Computed values

Formula, Space group, Case, Method, Remark, Result, lab value
diindium pentatelluride, No. 36, "free-standing 2D crystal, 2 layers", rev-vdW-DF2, -, IP 5.15 eV, -
RbLaF4, R-3m, "(11-20) surface, 6.2 Å film", DFT-LDA, -, electron affinity 1.40 eV, -
tetragonal strontium hafnium oxide, -, -, SevenNet-l3i5 (machine-learned potential), -, atomic volume 13.9 Å³/atom, -
(001)-oriented TiV3O8 surface, No. 71, 9.8 Å film, GGA-PBE, -, surface energy σ 0.37 J m-2, -
VPBr, No. 156, "free-standing 2D crystal, 1 layer", PBE+D3(BJ), -, N(E) within ~0.2 eV of EF 0.853 states/eV per atom; spin polarization near EF 99.93 %; largest atomic spin magnetic moment 1.001 μ_B, -
MoReS4, No. 6, "free-standing 2D crystal, 1 layer", PBE+SOC, -, work function 4.55 eV, -
(11-20)-oriented alpha-germanium monotelluride surface, -, 8.3 Å film, PBE0@PBE, -, electron affinity 3.63 eV, "GeTe (R3m): electron affinity = 4.2 eV (2e+20 carriers per cm³, from Al-Al2O3-GeTe junction, tunnelling)"
diamond (carbon), -, "(111) facet, 4.1 Å film, hydrogen-capped", GGA-PBEsol, doubtful: it includes the strain energy of another functional's geometry, surface energy referenced to the bulk and molecular H2 -0.935 J m-2, -
ordered Sn0.5Ge0.5O2, No. 65, "vanadium on the Sn site, 1 in 4", GGA-PBEsol, doubtful, substitution energy -1.70 eV, -
SiP, -, sheet, PBE+D3(BJ), -, IP 5.83 eV, -
(11-20)-oriented AgCu surface, No. 166, 9.6 Å film, GGA-PBEsol, -, N(E) within ~0.2 eV of EF 0.299 states/eV per atom, -
(100)-oriented ThCo2Sn2 surface, No. 129, 8.8 Å film, GGA-PBEsol, -, magnetization M 0.00 Bohr magnetons per atom, -
WSSe, No. 164, "free-standing 2D crystal, 1 layer", DFT-LDA, doubtful, electron affinity 3.55 eV, -
Mg3Al2N4, No. 15, "Na on the Mg site (12-fold site), 8.33% Na", GGA-PBE, -, a-axis lattice constant 10.07 angstrom; unit-cell parameter b 7.230 angstrom; c lattice constant 5.541 angstrom; average of the 12 shortest interatomic distances from the doping site 2.502 angstrom; ΔV/V (per-atom volumes) 1.364 %, -
r-BN, R3m, "sheet, 2 layers", DFT-LDA, -, calculated minimum vertical band gap 4.422 eV, "BN (hexagonal (layered), P63/mmc): smallest direct gap = 6.42 eV (film, 300 K, photocurrent excitation spectroscopy)"
Bi2InSbTe6, No. 8, "free-standing 2D crystal, 1 layer", PBE+D3(BJ), doubtful, IP 5.25 eV, -